Simulation summary

Q: What does PW91 give for trigonal In5GaP6 (10-10) (No. 157) (12.5 Å thick film) (remark: doubtful: it includes the strain energy of another functional's geometry)?
A: The surface energy is 0.5 J/m².

Task: estimate the r2SCAN result for the (11-20) surface of HfSiC2 (R3m) (5.0 Å film).
Answer: electron affinity 3.5 eV

Q: What does PET-MAD-S 1.6 (machine-learned potential) give for SrH2 (Fm-3m)?
A: The volume is 16 Å³ per atom.
Measurements on SrH2 (Pnma) find a volume of 14.93 Å³/atom (293 K, diffraction).

Task: estimate the LAK result for tetragonal ScTaO4 (No. 119).
Answer: calculated smallest direct gap 3.748 eV

Q: What does PBE+D3(BJ) give for a 2D sheet of monoclinic AlTaTe4 (No. 10) (2L)?
A: The work function is 5.0 eV.

Task: estimate the PBE result for tetragonal In2GaAsP2 (No. 99).
Answer: density 5.542 g/cm³, mean distance to the nearest neighbour 2.582 Å, lattice constant a 3.907 Å, lattice constant c 8.560 Å, mean distance from In to its 6 nearest neighbours 2.849 Å and mean distance from Ga to its 6 nearest neighbours 2.873 Å

Task: estimate the HSE06@PBE result for Sb6SSe2Te6 (Cm).
Answer: calculated band gap 0.5 eV

Task: estimate the PBE result for trigonal Al3As2Sb (No. 156).
Answer: calculated widest gap near the Fermi level 0.412 eV and calculated gap between filled and empty levels 0.412 eV

Task: estimate the LDA result for tetragonal TiNbCN (No. 119).
Answer: density 6.877 g/cm³, mean distance to the nearest neighbour 2.128 Å, lattice constant a 4.317 Å, lattice constant c 8.645 Å, mean distance from N to its 6 nearest neighbours 2.174 Å and mean distance from C to its 6 nearest neighbours 2.145 Å

Task: estimate the PBE result for cubic MgTiAgTl (No. 216).
Answer: formation energy 0.1 eV per atom

Q: What does PBEsol give for orthorhombic Ti2ZnSn (110) (No. 47) (9.5 Å thick film)?
A: The mean distance to the nearest neighbour is 2.774 Å, the distance between the film's outermost nuclei is 7.901 Å and the shortest distance between two atoms is 2.735 Å.

Task: estimate the PBEsol result for the (11-20) surface of CuPt-ordered InGaP2 (R3m) (8.1 Å film).
Answer: calculated smallest direct gap 1.595 eV
In experiments on bulk Ga0.5In0.5P (CuPt-ordered, R3m), the band gap is 1.85 eV (298 K, ordered alloy, smallest gap observed).

Q: What does PBE give for neutral Se_Hg (next to 4 Te) in orthorhombic Hg2ZnSeTe2 (No. 44) (30-atom supercell, referenced to the pure elements) (remark: doubtful: it includes the strain energy of another functional's geometry)?
A: The formation energy is 1.7 eV.

Q: What does PET-OMAD-S (machine-learned potential) give for VNbC2 (C2/m)?
A: The shear modulus (Hill average) is 156.7 GPa, the Young's modulus (Hill average) is 396.6 GPa, the highest zone-centre vibration of the computed cell is 705.4 cm⁻¹, the Poisson's ratio (Hill average) is 0.266, the longitudinal speed of sound in a polycrystal is 8.364 km/s and the transverse speed of sound in a polycrystal is 4.723 km/s.

Q: What does PET-OMAD-S+D3(BJ) (machine-learned potential) give for a 2D sheet of monoclinic LiGaCl4 (No. 12) (2L)?
A: The cleavage energy is 0.3 J/m².

Q: What does r2SCAN give for carobbiite (KF)?
A: The volume is 19 Å³ per atom.
In experiments on KF (Fm-3m), the volume is 19.11 Å³/atom (diffraction).

Q: What does rev-vdW-DF2 give for rhombohedral ordered AlP0.5As0.5 (11-20) (No. 160) (5.9 Å thick film)?
A: The calculated band gap is 0.3 eV.

Task: estimate the optB88-vdW result for cubic Al (001) (No. 225) (8.0 Å thick film).
Answer: work function 4.4 eV
Experiment gives the (001) surface of Al (Fm-3m) a work function of 4.41 eV (fcc, (001) face).

Task: estimate the PET-OMAD-S (machine-learned potential) result for rhombohedral AgCu (No. 166).
Answer: lowest optical phonon at the zone centre (negative if imaginary) 104.7 cm⁻¹

Q: What does EAM (force field) give for monoclinic Pd2PtNi12 (No. 12)?
A: The bulk modulus is 174 GPa.

Q: What does r2SCAN give for Pb_Al (site 2 of 5) in rhombohedral ordered AlP0.4As0.6 (No. 160) (substituted fraction x = 1/20) (remark: doubtful: the moment doesn't fit the electron count, so bands are partly filled on this k-mesh)?
A: The net spin moment of the cell is 0.726 μB and the largest spin moment on one atom is 0.075 μB.

Q: What does r2SCAN give for neutral Cu_i in tetragonal ThOS (No. 129) (24-atom supercell, referenced to the pure elements)?
A: The formation energy is 2.2 eV.

Task: estimate the rev-vdW-DF2 result for N_C (site 1 of 2) in graphite (C) (No. 194) (N doping level: 3.57%).
Answer: lattice constant a 2.460 Å, lattice constant c 6.578 Å, mean distance from the doped site to its 3 nearest neighbours 1.410 Å and change in volume per atom -1.365 %

Task: estimate the PBEsol result for hexagonal Ca3S2Se (11-20) (No. 187) (4.0 Å thick film).
Answer: surface energy 0.7 J/m²

Q: What does LDA give for Ba2SnGe5 (Amm2)?
A: The volume is 25 Å³ per atom.

Task: estimate the PBE result for Ta_Ti (site 1 of 2) in rhombohedral ordered Mg0.5Cd0.5TiO3 (No. 146) (substituted fraction x = 1/8) (remark: doubtful: it includes the strain energy of another functional's geometry).
Answer: substitution energy 1.5 eV

Task: estimate the PW91 result for cubic ordered Sn0.625Si0.375 (No. 215) (remark: doubtful: it includes the strain energy of another functional's geometry).
Answer: energy of mixing from Si and Sn in the Fd-3m structure 142.4 meV/atom

Q: What does LAK give for α-quartz GeO2 (remark: doubtful: it includes the strain energy of another functional's geometry)?
A: The formation energy is -1.9 eV per atom.
Experiment gives it a formation enthalpy of -131.7 kcal/mol (quartz type).

Q: What does TPSS give for a sheet of r-BN (R3m) (1 layer)?
A: The electron affinity is 1.0 eV.
Experimentally, BN (cubic, F-43m) has an electron affinity of -0.3 eV.

Task: estimate the LDA result for trigonal Cu2Al3 (No. 164) (remark: doubtful: the k-mesh, or the interpolation on it, may be too coarse).
Answer: density of states within about 0.2 eV of the Fermi level 0.237 states/eV per atom

Q: What does PBEsol give for the (0001) surface of Fe3Sn (P63/mmc) (8.5 Å film)?
A: The surface energy is 1.7 J/m².

Task: estimate the r2SCAN result for rhombohedral ordered Cd0.5Zn0.5Se (No. 160).
Answer: volume 26 Å³ per atom